First-principles data

When orthorhombic ordered Ni₂In₀.₅Ga₀.₅Sn (Pmmm, No. 47) is calculated with DFT-r2SCAN (remark: doubtful: it includes the strain energy of another functional's geometry), the formation energy per atom is -0.09 eV atom⁻¹.

We ran DFT (LDA) on a nanosheet of ordered MoSe₀.₅S₁.₅ (+2.4% uniaxial strain along a shortest lattice vector) and found that its average electron effective mass is 0.45 m0.

We ran RPBE on tetragonal AlNiCoMn (P4mm, No. 99) (+2.25% shear strain between [110] and [001]) and found that its density of states N(E) averaged over approximately EF ± 0.2 eV is 0.459 states/eV per atom, its spin polarization near the Fermi level is 28.38 % and its highest spin moment of any atom is 3.087 μ_B.

We ran PBE+D3(BJ) on rhombohedral InBNP (R3m, No. 160) and found that its elastic modulus C44 is 51.84 GPa.

When rhombohedral Cs₆OCl₄ (R3̄c, No. 167) is calculated with PBEsol+D3(BJ) (remark: doubtful: it includes the strain energy of another functional's geometry), the formation energy per atom is -1.88 eV atom⁻¹.

We ran revPBE on cubic Ni₃CdO₄ (Pm3̄m, No. 221) and found that its computed bandgap energy is 0.00 eV.

We ran DFT-PBE on hexagonal tantalum diboride (+0.75% biaxial strain in the (0001) plane) and found that its lattice parameter a is 3.121 Å, its unit-cell edge length c is 3.305 Å, its mass density is 12.07 g/cc, its average distance from each atom to its closest neighbor is 2.016 Å, its distance from tantalum to the closest atom in its first coordination shell is 2.445 Å and its d_max from Ta to its first coordination shell is 2.445 Å. Experiment gives unstrained TaB2 (P6/mmm) a = 3.098, c = 3.227 Å. Experiment gives unstrained TaB2 (hexagonal, P6/mmm) a density of 12.54 g/cm³ (theoretical density from lattice).

We ran rev-vdW-DF2 on rhombohedral Bi₂MnP₂I₂ (R3̄m, No. 166) (-0.5% biaxial strain in the (0001) plane) (remark: doubtful) and found that its density of states N(E) averaged over approximately EF ± 0.2 eV is 0.165 states/eV per atom and its spin polarization near the Fermi level is -14.00 %.

When monoclinic ordered ScAl₀.₅Ga₁.₅As₃ (Cm, No. 8) (at 1.5 GPa) is calculated with DFT-PBE, the density of states N(E) averaged over approximately EF ± 0.4 eV is 0.359 states/eV per atom.

We ran DFT-r2SCAN on Sr2ZrSnO6 (Fm-3m) and found that its energy relative to the P4/mbm phase is 15.79 meV per atom.

When hexagonal ZnMg₂O₃ (P6̄m2, No. 187) is calculated with PBE0, the computed bandgap energy is 4.36 eV.

When rhombohedral ordered ScGa₀.₅Al₀.₅O₃ (R3, No. 146) is calculated with DFT-r2SCAN, the average electron effective mass is 2.45 m0.